Simulation summary

Compound & Symmetry & System & lab value & Theory & Remark & Result \\
\hline
SiGeN2O & P21 & - & - & PBE & - & energy of mixing from Si2N2O and Ge2N2O in the Cmc21 structure 3.386 meV/atom \\
(110) Sr$_{2}$HfSiO$_{6}$ surface & Fm$\bar{3}$m, cubic & 10.9 Å film & - & MACE-MPA-0 (machine-learned potential) & - & surface energy 2.22 J/m2 \\
Sn$_{2}$CGe & R3m, rhombohedral & - & - & PET-OMat-S (machine-learned potential) & - & elastic constant C44 30.76 GPa \\
Al2NP & P3m1 & - & - & PET-OMAD-S (machine-learned potential) & - & elastic constant C44 34.07 GPa; Poisson's ratio (Hill average) 0.320; Vickers hardness (empirical estimate) 6.797 GPa; longitudinal speed of sound in a polycrystal 7.872 km/s; transverse speed of sound in a polycrystal 4.049 km/s; elastic Debye temperature 547.9 K \\
dhcp aluminium & P6$_{3}$/mmc, hexagonal & under +2% of biaxial strain in the (0001) plane & - & PBE & - & density of states within about 0.4 eV of the Fermi level 0.406 states/eV per atom \\
HfSi$_{3}$O$_{8}$ & C2/m, monoclinic & nitrogen substitutional on oxygen (site 1 of 3), 12.5% N & - & HSE06@PBE & doubtful & calculated widest gap near the Fermi level 2.965 eV \\
CoMgCr$_{4}$O$_{8}$ & F$\bar{4}$3m, cubic & nitrogen substitutional on oxygen (next to 1 Co and 3 Cr), 6.25% N & - & AM05 & not the ground state; doubtful: the moment doesn't fit the electron count, so bands are partly filled on this k-mesh & net spin moment of the cell 28.52 μB; largest spin moment on one atom 2.815 μB \\
cuprite (dicopper oxide) & - & (111)-oriented surface, 4.9 Å film & - & MACE-MPA-0+D3(BJ) (machine-learned potential) & - & surface energy 1.14 J/m2 \\
ordered ZnSe$_{0.75}$S$_{0.25}$ & P$\bar{4}$3m, cubic & - & - & PBE & - & volume 22.7 Å³/atom \\
ordered W$_{0.75}$Mo$_{0.25}$Si$_{2}$ & Pmmm, orthorhombic & neutral tungsten vacancy (site 1 of 2), 24-atom cell, from the pure elements & - & PET-OMAD-S (machine-learned potential) & - & formation energy 3.45 eV \\
rock-salt LaN & Fm-3m & - & volume 18.50 Å³/atom (diffraction) & AM05 & - & volume 18.1 Å³/atom \\
Al$_{3}$In$_{3}$Ga$_{2}$N$_{8}$ & Cm, monoclinic & - & - & PET-OMAD-S (machine-learned potential) & - & volume 12.5 Å³/atom \\
RuIrO$_{4}$ & P$\bar{4}$2$_{1}$m, tetragonal & neutral antisite ruthenium on the iridium sublattice, 24-atom cell, from the pure elements & - & PBEsol & - & formation energy -0.77 eV \\
corundum-type V2O3 & R-3c & neutral V interstitial, 40-atom cell & - & PBE & - & largest shift of a host atom 0.336 Å \\
ZnIn$_{2}$GeO$_{6}$ & R$\bar{3}$, rhombohedral & neutral antisite indium on the zinc sublattice, 40-atom cell, from the pure elements & - & MACE-MPA-0 (machine-learned potential) & - & formation energy -0.06 eV \\
Ga3NAs2 & Imm2 & - & - & PBEsol+D3(BJ) & - & density of states within about 0.2 eV of the Fermi level 0.038 states/eV per atom \\
rhombohedral LN & R3c, rhombohedral & - & volume 10.63 Å³/atom (293 K, diffraction) & PET-OMat-S+D3(BJ) (machine-learned potential) & - & volume 10.7 Å³/atom \\
Pb2SnHfO6 & P4mm & - & - & PBE & - & calculated band gap 2.43 eV \\
orthorhombic nickel monogermanide & - & - & a = 5.4, b = 3.45, c = 5.85 Å (powder, X-ray diffraction, on the paper's own axes) & PBE & - & lattice constant a 5.401 Å; lattice constant b 3.479 Å; lattice constant c 5.849 Å; density 7.938 g/cm³; mean distance to the nearest neighbour 2.355 Å; shortest distance between two atoms 2.355 Å \\
BiSbSTe$_{2}$ & R3m, rhombohedral & 2D sheet, 3 layers & - & HSE06@PBE & doubtful & ionization energy 4.83 eV \\
γ-indium(II) selenide & - & 2D sheet, 2 layers & - & vdW-DF-cx & - & cleavage energy 0.30 J/m2 \\
(110) chalcopyrite copper gallium selenide surface & - & 10.1 Å film & - & optB86b-vdW & doubtful: it includes the strain energy of another functional's geometry & surface energy 0.52 J/m2 \\
CoPtNiAl3 & C2/m & Ir substituting for Pt, 1 in 4 & - & r2SCAN & doubtful & net spin moment of the cell 6.066 μB \\
LiS & P-62m & - & - & r2SCAN & doubtful: it includes the strain energy of another functional's geometry & formation energy -1.05 eV/atom \\